DFT results

With r²SCAN+rVV10, we obtain for CsTlTe₅(1 1 0) (No. 63) a specific surface energy of 0.2 J m⁻².

With r²SCAN, with independent particles, we obtain for Ho2PdTl2In6 (P4/mmm) a 193 nm k value of the film of 1.97, a film refractive index at 193 nm of 0.80 and a thickness needed to block 193 nm light to OD 3 of 58 nm.

With r2SCAN meta-GGA, we obtain for monticellite (calcium magnesium orthosilicate) a κL along a at 300 K (BTE, r2SCAN) of 5.08 W/m-K, a component of the lattice thermal conductivity tensor along b at 300 K (DFT-r2SCAN, BTE) of 7.71 W/m-K, a lattice thermal conductivity along the c axis at 300 K (BTE, r2SCAN) of 7.65 W/m-K, a phonon mean free path at 50% cumulative lattice thermal conductivity at 300 K (BTE, r2SCAN) of 25.9 nm, a r2SCAN-BTE orientationally averaged lattice thermal conductivity at 300 K in the isotopically pure limit of 6.92 W/m-K and a four-phonon scattering rate of heat-carrying phonons normalized to their total rate at 300 K (Boltzmann equation, r2SCAN functional) of 5.1 %. In the lab, CaMgSiO4 (Pnma) shows a thermal conductivity of 3.18 W/(m K) (monticellite, 298 K) and a thermal conductivity of 3.31 W/(m K) (polycrystal, 98.3% dense, 308 K, steady state on a machined disk).

Calculations on Sr₂Cu(PO₄)₂ (No. 12) with r²SCAN+U yield a maximum local moment m_max of 0.72 μB, a magnetization of 0.00 T and a FM stabilisation energy against the most favourable competing order of -11 meV per magnetic atom.

With HSE06 hybrid DFT, we obtain for Sr₂MgAs₂ (No. 72) (temperature: 300) a lattice contribution to the thermal conductivity at 300 K, maximum over all directions (Boltzmann transport, HSE06) of 2.79 W/m-K, a direction-averaged LTC in the isotopically pure limit at 300 K (phonon BTE at the HSE06 level) of 2.30 W/m-K, a proportion of heat-carrying phonon scattering due to 4-phonon interactions at 300 K (Peierls-Boltzmann equation, HSE06 hybrid functional) of 8.7 %, a phonon mean free path at which the normalized cumulative κL reaches 0.5 (BTE with HSE06, T = 300 K) of 12.7 nm, an aa component of the lattice thermal conductivity tensor at 300 K (phonon Boltzmann equation, DFT-HSE06) of 2.22 W/m-K and a HSE06-BTE κl ∥ b at 300 K of 1.83 W/m-K.

With phonons alone in r²SCAN, at 300 K, we obtain for CoPdAs₄ (No. 10) a r2SCAN electron mean free path at 300 K of 8.5 nm.

With phonons alone in PBEsol, with the spins held in order, at 300 K, we obtain for Sc₂Fe₃Al (No. 166) an electron mean free path due to electron-phonon scattering at 300 K of 2.8 nm and a resistivity due to electron-phonon scattering at 300 K of 55.32 uOhm cm.

Calculations on K₂Ce₂S₅ (No. 64) with r²SCAN+rVV10 yield a net spin moment of 0.0 Bohr magnetons per atom.